- copper cadmium tin sulphide [Fmm2]: PBEsol theoretical E_gap 0.00 eV [measured: Cu2CdSnS4 (I-42m): band gap = 1.45 eV]
- SrCo2Ga5 [Immm]: TASK theoretical E_gap 0.00 eV
- SrGeBr6 [Fm-3m]: DD-RSH-CAM theoretical E_gap 2.87 eV
- wurtz-stannite GaCd2AgS4, -1.2% uniaxial strain along [001]: HSE12s theoretical E_gap 2.40 eV [measured: unstrained GaCd2AgS4 (orthorhombic, Pmn21): optical gap = 2.15 eV (300 K)]
- MgCd3S2Se2 [Cmmm]: M06 theoretical E_gap 1.13 eV
- As3N5 [C2/c], at 5 GPa: HSE06 theoretical E_gap 3.79 eV
- Nb3Rh [Pm-3n]: HSEsol theoretical E_gap 0.00 eV [measured: band gap = 0 eV (A15, a metal, no gap)]
- Ru5NbC4 [P4/mmm]: LAK theoretical E_gap 0.00 eV
- Mg2Zn4Se5Te [Cm], +2% biaxial strain in the (100) plane: GW (G₀W₀@r2SCAN) theoretical E_gap 2.42 eV
- PbCd3S4 [Pm-3m]: HSE06 theoretical E_gap 0.00 eV
- InRu2Nb [Fm-3m]: r2SCAN theoretical E_gap 0.00 eV
- BeSe2 [Pa-3], at 2 GPa: M05 theoretical E_gap 2.29 eV
- Zn6Mg2S5Se3 [P3m1]: r2SCAN theoretical E_gap 2.10 eV
- GaCuPdBa [R3m]: LDA theoretical E_gap 0.00 eV
- TiSiGe [Amm2], +0.75% biaxial strain in the (010) plane: HISS theoretical E_gap 0.00 eV
- BaLaAlO4 [I4mm], on the lattice of BaLaFeO4: HSE06 theoretical E_gap 4.56 eV
- GaFe3Mg2 [R-3m]: PBEsol+DMFT theoretical E_gap 0.00 eV
- Al3GaPSb3 [R3m]: v2-sregTM theoretical E_gap 0.00 eV
- Ba2LaNbO6 [C2/m], +3% shear strain between [010] and [100]: r2SCAN theoretical E_gap 3.59 eV
- MoTa2Si2C5 [P3m1], P3m1 order with 21% unlike pairs: HSE06 theoretical E_gap 0.00 eV
- C4MnNS5 [C2/c]: HSE06 theoretical E_gap 1.90 eV
- anatase (titanium(IV) oxide), -3% biaxial strain in the (001) plane: PBE0 theoretical E_gap 4.83 eV [measured: unstrained TiO2 (anatase, I41/amd): band gap = 3.2 eV]
- SnZrO4 [I41md]: r2SCAN50 theoretical E_gap 7.64 eV
- In4NPSb2 [P3m1]: HSE06 theoretical E_gap 0.00 eV
- Zn3CdO4 [R-3m], +1% biaxial strain in the (0001) plane: PBEsol+D3 theoretical E_gap 0.33 eV [measured: Zn3CdO4 (alloy, P63mc): band gap = 2.46 eV (film, near-band-edge luminescence)]
- Al2Ag2TaGe [I4/mmm]: HSE06 theoretical E_gap 0.00 eV
- MoTi2N3 [Immm], at 12 GPa: r2SCAN theoretical E_gap 0.00 eV
- Al2Hf5N3 [R-3m]: HSE03 theoretical E_gap 0.00 eV
- Pt3Co8 [C2/m]: PBEsol+DMFT theoretical E_gap 0.00 eV
- zinc-blende MgSe [F-43m], +3% biaxial strain in the (001) plane, other dimensions held: DSH theoretical E_gap 4.18 eV [measured: unstrained MgSe (zinc blende, F-43m): band gap = 4.05 eV (300 K)]
- Cd3Al2O6 [R3m]: r2SCAN theoretical E_gap 0.26 eV
- Cs2AgAuCl6 [I4/mmm], +2.4% uniaxial strain along [001], other dimensions held: B3LYP theoretical E_gap 1.59 eV